Computed values

compound, symmetry, system, theory, cell volume per atom [Å³ per atom], experimental value
NiCo2V3Si3, P3m1, -, DFT-PBE, 13.6, -
Al2Zr4CO, P312, -, DFT-PBEsol, 16.3, -
Al2InBN4, Pm, -, DFT-PBEsol, 10.4, -
ZnAl, Cm, -, MACE-MPA-0 (machine-learned potential), 16.0, -
Nb3Ti4ZrN8, R3m, 20 GPa, DFT-r2SCAN, 9.7, -
Ga3AlO6, Cm, +1% biaxial strain in the (100) plane, GFN1-xTB (tight binding), 11.2, -
lanthanum scandate, P3m1, 6 GPa, DFT-PBE, 13.5, LaScO3 (Pnma) at ambient pressure: volume = 13.31 Å³/atom (diffraction)
Ni6PtMn, P4/mmm, -, DFT-PBE, 11.8, -
ordered Ge0.3Si0.7, Imm2, -, GFN1-xTB (tight binding), 22.6, -
ordered PbS0.5Se0.5, P4/mmm, +2% axial strain in the [001] direction, WC, 28.0, -
LiIO3, P63, +2% biaxial strain in the (0001) plane, PW91, 13.9, unstrained LiIO3 (P63): volume = 13.44 Å³/atom (diffraction)
cadmium sulfide, P63mc, (10-10) plane strained biaxially by +0.5%, DFT (LDA), 24.5, unstrained CdS (F-43m): volume = 24.81 Å³/atom (diffraction)